Calculated properties

r2SCAN+rVV10 predicts that Mg3BiN (P63/mmc) (temperature: 300) has a largest principal value of the r2SCAN BTE lattice thermal conductivity tensor at 300 K of 4.02 W/(m·K), a direction-averaged phonon thermal conductivity of the isotopically pure crystal at 300 K from the Boltzmann transport equation with r2SCAN of 3.93 W/(m·K), a Γ_4ph/Γ_total of heat-carrying phonons at 300 K (r2SCAN, BTE) of 5.2 %, a MFP below which phonons contribute 50% of κ_lat at 300 K (r²SCAN, BTE) of 48.3 nm, a κ_lat along the a axis at 300 K from the phonon Boltzmann equation in r2SCAN of 3.78 W/(m·K) and a r2SCAN lattice thermal conductivity κL in the b direction at 300 K from the phonon Boltzmann equation of 3.78 W/(m·K).
DFT-r2SCAN predicts that rhombohedral Ba2Ta6Nb9O32 (R-3) has a crystallographic density Dx of 7.18 g/cm^3, an E_hull (compound itself excluded from the hull) of -14 meV atom⁻¹, a cohesion energy of 7.07 eV per atom and a DOS(EF) of 0.17 per eV per atom.
r2SCAN+D4 gives hexagonal HfI2 (P63/mmc) an E_form of -0.80 eV per atom.
DFT-r2SCAN predicts that the (110) surface of NaBaNb2O6 (Fm-3m) has a surface energy γ of 1.35 J/m^2.
r2SCAN+rVV10 predicts that the (011) surface of TeSe (P1) has a surface energy γ of 0.27 J/m^2.
DFT-HSE06 predicts that orthorhombic Sr2Bi2O5 (Pnma) has a calculated smallest direct band-gap energy Eg,dir of 3.27 eV.
Boltzmann equation in the hybrid HSE06 gives trigonal Ba4Lu4HfO12 (P-3) (temperature: 300) a mean phonon thermal conductivity at 300 K from Boltzmann transport with the HSE06 hybrid functional of 3.66 W/(m·K), a κL along the lowest-κ direction at 300 K (HSE06, BTE) of 3.47 W/(m·K), a κL anisotropy (max/min) at 300 K from the HSE06 phonon BTE of 1.08, a mode-averaged phonon linewidth normalized by frequency at 300 K with the HSE06 hybrid functional of 3.1 % and an off-diagonal share of the phonon thermal conductivity at 300 K calculated with HSE06 of 13 %.
DFT-r2SCAN gives orthorhombic Ag3PS4 (Pmn21) a volume per atom of 21.5 A^3/atom. In the lab, it shows a volume of 21.32 Å³/atom (diffraction).
r2SCAN+rVV10 gives monoclinic Ga7GeAs3S4 (Pm) a volume per atom of 22.1 A^3/atom.
DFT-r2SCAN gives the (103) facet of tetragonal NiAl9 (P4/mmm) (NSP calculation) a work function φ of 4.12 eV.
DFT-r2SCAN gives monoclinic Na2CuAsSe2S2 (C2) a shear modulus μ of 12 GPa and a Young modulus of 31 GPa.
r2SCAN+rVV10, from the optical spectrum predicts that cubic PtTe3 (Ia-3d) has a conduction-electron plasma energy of 5.19 eV.
DFT-r2SCAN gives the (010) facet of orthorhombic Rb2Ag5Au5 (Pmmm) a surface energy γ of 0.63 J/m^2.
DFT-PBEsol predicts that tetragonal Zr2Zn (I4/mmm) has an E_form of -0.18 eV per atom.
DFT-r2SCAN predicts that the (11-24) facet of hexagonal ScNbB4 (P6/mmm) has a surface energy γ of 2.98 J/m^2.
DFT-r2SCAN predicts that cubic Ca2HgSi (Fm-3m) has a volume per atom of 24.9 A^3/atom.